Compound & Space group & experiment & Functional & Volume [Å³ per atom] \\
\hline
CaBi2Ta2O9 & Cmc21 & volume = 13.21 Å³/atom (diffraction) & r2SCAN meta-GGA & 13.4 \\